Calculated properties

HSE06 predicts that PZT 50/50 (Pb₂ZrTiO₆) (Cm) ((010) plane strained biaxially by -3%) has a calculated band-gap energy of 3.45 eV.

HSE06 predicts that Li5HBr3F (Cm) has a calculated band-gap energy of 5.18 eV.

DD-r²SCANH gives magnesium chromate (MgCrO₄) (Cmcm) (at the lattice parameters of MgMoO₄) a calculated band-gap energy of 4.60 eV.

mBEEF gives TiMnRhSn (F-43m) (at the lattice parameters of TiMnCoSn) a calculated band-gap energy of 0.36 eV.

HSE06 predicts that Ag₂ZnGeS₂Te₂ (Fmm2) has a calculated band-gap energy of 0.20 eV.

HSE06 gives Rb2LiAlF6 (P-3m1) (-1% biaxial strain in the (11-20) plane) a calculated band-gap energy of 9.22 eV.

M06-HF predicts that Mg4CdZnO6 (P-3m1) (-2.4% uniaxial strain along [0001]) has a calculated band-gap energy of 11.83 eV.

HSE06 gives SrCaO₄ (C2/m) a calculated band-gap energy of 4.32 eV.

r²SCAN+SOC gives LaSc₂In₂Ga (I4/mmm) a calculated band-gap energy of 0.00 eV.

HSE12 gives MgZrTa (Cmme) a calculated band-gap energy of 0.00 eV.

PBEsol gives CuAl (Pm) a calculated band-gap energy of 0.00 eV. Experimentally, CuAl (C2/m) has a band gap of 0 eV (metallic, no gap).

HSE06 predicts that K₃HF₂ (Immm) has a calculated band-gap energy of 5.39 eV.

LDA predicts that tungsten dioxide (WO₂) (Fm-3m) ((001) biaxial strain, ε∥ = +1%, ε⊥ = 0) has a calculated band-gap energy of 0.00 eV.

HSE06 gives Cs₃RbAu₂HCl (Pm) a calculated band-gap energy of 2.93 eV.

r²SCAN0 predicts that InGa₄BAs₆ (P3m1) has a calculated band-gap energy of 0.97 eV.

LDA gives CsH₂N (P1) a calculated band-gap energy of 1.61 eV.

HSE06 predicts that HfZrGe₂O₈ (I-4m2) ((100) biaxial strain, ε∥ = +1.6%, ε⊥ = 0) has a calculated band-gap energy of 6.01 eV.

MN15-L gives RbCuSe (P-6m2) (on the lattice of KCuSe) a calculated band-gap energy of 0.70 eV.

optB88-vdW gives In₂Ga₂S₃Se (R3m) a calculated band-gap energy of 0.75 eV.

mBEEF predicts that Zr₂NiZn (P4/mmm) has a calculated band-gap energy of 0.00 eV.

LDA gives NaLi₂Sb (R3m) (at the lattice parameters of NaLi₂As) (remark: doubtful: the gap is so narrow that the bands may be crossed or inverted) a calculated band-gap energy of 0.14 eV.

LDA gives In₅As₂Sb₃ (R-3m) a calculated band-gap energy of 0.00 eV. When InAs0.4Sb0.6 (alloy, F-43m) is measured, the optical gap is 0.1 eV (298 K, approximate composition of gap minimum; may be raised by Moss-Burstein shift, optical absorption).

revPBE0 predicts that LiNO2 (Imm2) has a calculated band-gap energy of 5.02 eV.

r2SCAN gives KGaS2 (C2/c) a calculated band-gap energy of 3.71 eV.

HISS+SOC gives Mg₅CdTe₆ (P31m) a calculated band-gap energy of 3.02 eV.

BEEF-vdW predicts that ScAlN₂ (R3m) ((0001) plane strained biaxially by +3%) has a calculated band-gap energy of 2.97 eV.

HSE06 gives Hf3Sc3Ru4Ga2 (I4/mmm) a calculated band-gap energy of 0.00 eV.

HSE06 gives In₃AlSbAs₃ (Cm) a calculated band-gap energy of 0.48 eV.

evGW@r²SCAN predicts that BaSbO₃ (R-3) has a calculated band-gap energy of 1.85 eV. As measured, BaSbO3 (breathing-distorted cubic perovskite, Fm-3m) has a smallest direct gap of 2.54 eV (powder, 300 K, diffuse reflectance spectroscopy).

GW (G₀W₀@r²SCAN) predicts that Li₃BrICl (Cc) ((100) plane strained biaxially by -1.5%) has a calculated band-gap energy of 6.99 eV.

HSE06 predicts that Ta5Ti3C4 (Cm) has a calculated band-gap energy of 0.00 eV.

LDA predicts that Se₂PtS₆ (C2/m) has a calculated band-gap energy of 0.69 eV.